compound  space group  case  functional  remark  result  experimental value
YRhAu₂  I4/mmm, tetragonal  -  mTASK  -  average DOS within approximately ±0.2 eV of the Fermi level 0.258 states/eV per atom; Fermi velocity averaged over the Fermi surface 5.641 10⁵ m/s  -
CoNi  P3̄m1, trigonal  -  LDA  -  average DOS within approximately ±0.2 eV of the Fermi level 1.000 states/eV per atom; Fermi velocity averaged over the Fermi surface 3.063 10⁵ m/s; spin polarization ratio near the Fermi energy -69.24 %; maximum local spin moment 1.668 μB  CoNi (alloy, Fm-3m): ordered moment 1.8 μB (for Co, neutron diffuse scattering)
Au₂PdSn(100)  I4̄m2, tetragonal  8.2 Å thick layer  PBEsol  doubtful  average DOS within approximately ±0.2 eV of the Fermi level 0.475 states/eV per atom  -
MoNi8  I4/mmm  (100) surface, 7.4 Å film  AM05  -  average DOS within approximately ±0.2 eV of the Fermi level 1.471 states/eV per atom; spin polarization ratio near the Fermi energy -51.25 %; maximum local spin moment 0.549 μB  -
Li₃SmBi₂  P3̄m1, trigonal  -  v2-sregTM  -  average DOS within approximately ±0.2 eV of the Fermi level 1.256 states/eV per atom; spin polarization ratio near the Fermi energy 83.07 %; maximum local spin moment 5.297 μB  -
Mg₂Ga(101̄0)  R32, rhombohedral  9.2 Å thick layer  SCAN+rVV10  -  average DOS within approximately ±0.2 eV of the Fermi level 0.382 states/eV per atom  -
TaRuSi  Pnma  (010) surface, 3.8 Å film  r2SCAN  -  average DOS within approximately ±0.2 eV of the Fermi level 0.727 states/eV per atom  -
Zr₅NiZn₄  P4/mmm, tetragonal  -  r2SCAN  -  average DOS within approximately ±0.2 eV of the Fermi level 0.736 states/eV per atom  -
CuAu₅Sn₄  -  slab cut parallel to the (110) plane, ≈12 Å thick, Sn → Si substitution at the outermost Sn sites  HSE06  -  average DOS within approximately ±0.2 eV of the Fermi level 0.358 states/eV per atom  -
MgAg₂Cu  -  slab cut parallel to the (110) plane, ≈11 Å thick, Ag → Li substitution at the outermost Ag sites  HSE06  doubtful  average DOS within approximately ±0.2 eV of the Fermi level 0.376 states/eV per atom  -
PdNiF₂(112̄0)  R3̄m, rhombohedral  7.1 Å thick layer  BLYP  -  average DOS within approximately ±0.2 eV of the Fermi level 0.890 states/eV per atom; spin polarization ratio near the Fermi energy -38.16 %; maximum local spin moment 1.507 μB  -
CoCu₂Al₄(001)  C2/m, monoclinic  8.0 Å thick layer  r2SCAN+rVV10  -  average DOS within approximately ±0.2 eV of the Fermi level 0.458 states/eV per atom  -
Y₆AuAg₅(001)  P2/m, monoclinic  7.6 Å thick layer  HSE06  doubtful  average DOS within approximately ±0.2 eV of the Fermi level 0.751 states/eV per atom  -
YbIr  -  slab cut parallel to the (110) plane, ≈12 Å thick, Ir → Ag substitution at the outermost Ir sites  LDA  -  average DOS within approximately ±0.2 eV of the Fermi level 5.086 states/eV per atom  -
WSnS₄  C2/m, monoclinic  2D sheet, layer number N = 1  r2SCAN+D3(BJ)  -  average DOS within approximately ±0.2 eV of the Fermi level 0.263 states/eV per atom  -
Rh₂Pt(100)  Pnma, orthorhombic  10.8 Å thick layer  r2SCAN+SOC  -  average DOS within approximately ±0.2 eV of the Fermi level 1.589 states/eV per atom  -